Simulation summary

DFT (r2SCAN) gives Y2Sc3 (space group R-3m) a reflectance (450 nm) of 45 %, a reflectance (550 nm) of 48 %, a reflectance (633 nm) of 51 % and a reflectance (650 nm) of 52 %. DFT (r2SCAN) gives Ca3Na2Si3O10 (space group C2/c) a hole mass (at 15° from c) of 22 m_e and a hole mass (along b) of 25 m_e. r2SCAN shifted to the HSE06 gap gives TlCrP2S7 (space group C2) a refractive index at 589 nm (perpendicular to the ab plane) of 2.44, a refractive index at 589 nm (along b) of 2.57 and a refractive index at 589 nm (along a) of 2.66. DFT (r2SCAN) predicts that IrLaC (space group P42/mmc) has a states at Fermi level with spin-orbit coupling of 0.37 per eV per atom and a cohesive energy with spin-orbit coupling of 6.51 eV/atom. r2SCAN shifted to the HSE06 gap predicts that Tc2AcO8Br (space group C2/m) has an onset of direct absorption at 1 per μm of 3.18 eV, a calculated onset above band gap of 0.13 eV, an onset of direct absorption at 10 per μm of 3.31 eV, a direct absorption at 589 nm of 0.00 per μm and an efficiency of an ideal solar cell 0.5 μm thick by direct absorption of 2.9 %. DFT (r2SCAN) gives Ag2CaSb2 (space group Cmcm) an electrons per atom (filled shells, Ag 4d) of 9.9, a band centre from the Fermi level (filled shells, Ag 4d) of -4.79 eV, an electrons per atom (filled shells, Sb 5s) of 1.8, a band centre from the Fermi level (filled shells, Sb 5s) of -9.09 eV, an electrons per atom (filled shells, Sb 5p) of 3.9 and a band centre from the Fermi level (filled shells, Sb 5p) of -2.41 eV. r2SCAN+rVV10 predicts that PuU3Tl4Se8 (space group R-3m) has a sizes of spin moments (with spin-orbit coupling, U) of 2.42 μB, a sizes of spin moments (with spin-orbit coupling, Pu) of 4.76 μB and a net spin moment (with spin-orbit coupling) of 7.75 μB per formula unit. DFT (r2SCAN) gives magnesium sulfate (space group F-43m) a shear modulus of 13.5 GPa, a Young's modulus of 38.0 GPa, a Poisson ratio of 0.41, a density of 1.68 g/cm³, a hydrostatic bulk modulus of 67.5 GPa and a universal anisotropy index of 1.6. In the lab, MgSO4 (Cmcm) shows a bulk modulus of 64.11 GPa (neutron powder diffraction to 6.4 GPa at room temperature). In the lab, MgSO4 (orthorhombic) shows a density of 2.93 g/cm³ (observed density). DFT (r2SCAN) gives Ta3Cu2S6 (space group Cmc21) (remark: metallic, and in good metals electrons carry most of the heat) a bulk over shear modulus of 1.84, a longitudinal sound speed of 4.94 km/s, a transverse sound speed of 2.77 km/s, a mean sound speed of 3.08 km/s, a Debye temperature of 355 K and a minimum lattice thermal conductivity of 0.87 W/(m K). DFT (r2SCAN) predicts that ZnMnMg14 (space group Amm2) has a plasma frequency of 4.96 eV, a rms Fermi velocity of 7.29 ×10⁵ m/s, a resistivity times mean free path of 16.1 ×10⁻¹⁶ Ω m², a lowest plasma frequency of 4.54 eV, a highest plasma frequency of 5.17 eV and a resistivity times mean free path along best axis of 14.8 ×10⁻¹⁶ Ω m². DFT (r2SCAN) predicts that Ba3(SeO3)2Br2 (space group C2/c) has a formation energy of -2.18 eV/atom. DFT (r2SCAN) predicts that AlNi6Nb (space group P-6m2) has a plasma frequency of 1.80 eV, a rms Fermi velocity of 2.19 ×10⁵ m/s, a resistivity times mean free path of 41.7 ×10⁻¹⁶ Ω m², a lowest plasma frequency of 1.73 eV, a highest plasma frequency of 1.92 eV and a resistivity times mean free path along best axis of 28.3 ×10⁻¹⁶ Ω m². DFT (r2SCAN) gives Mg4Au3As (space group R-3m) a permittivity at 633 nm (ε1) of -18 and a permittivity at 633 nm (ε2) of 14. DFT (r2SCAN) gives YRh4In (space group F-43m) a bulk modulus of 175 GPa. r2SCAN+U predicts that RbCe(SO4)2·H2O (space group P21/c) has a shear modulus of 18.6 GPa, a Young's modulus of 47.1 GPa, a Poisson ratio of 0.27, a density of 3.55 g/cm³, a hydrostatic bulk modulus of 29.0 GPa and a universal anisotropy index of 1.1. r2SCAN+rVV10 predicts that CrSm8Te13Cl (space group Cmc21) has a site moments without 4f moments (Cr) of 3.11 μB. DFT (r2SCAN) gives alumina (space group P-31c) a bulk modulus of 209 GPa. When Al2O3 (corundum, R-3c) is measured, the bulk modulus is 252 GPa. r2SCAN+U predicts that NiSeO2 (space group Pm) has a plasma frequency of 2.62 eV, a rms Fermi velocity of 5.94 ×10⁵ m/s, a resistivity times mean free path of 44.9 ×10⁻¹⁶ Ω m², a lowest plasma frequency of 0.11 eV, a highest plasma frequency of 4.49 eV and a resistivity times mean free path along best axis of 15.4 ×10⁻¹⁶ Ω m². DFT (r2SCAN) gives CdCs6F8 (space group R-3) a formation energy of -2.77 eV/atom. DFT (r2SCAN) gives Zn15Co (space group P-6m2) a magnetisation of 0.048 T and a spin polarisation at Fermi level of -27 %. r2SCAN+rVV10 shifted to the HSE06 gap gives ferroelectric ammonium sulfate an onset of direct absorption at 1 per μm of 8.62 eV, a calculated onset above band gap of 1.35 eV, an onset of direct absorption at 10 per μm of 9.29 eV, a direct absorption at 589 nm of 0.00 per μm and an efficiency of an ideal solar cell 0.5 μm thick by direct absorption of 0.0 %. r2SCAN+rVV10 predicts that C4H12Br4Se2Te (space group P21/c) has an elastic constant (C46) of 0.7 GPa. DFT (r2SCAN) gives Ag2La2Si3 (space group Cmcm) an interband ε2 (3 eV) of 15 and an interband ε2 (5 eV) of 8.5. DFT (r2SCAN) gives Np2CdTl3O9 (space group P-3m1) a magnetisation of 0.049 T.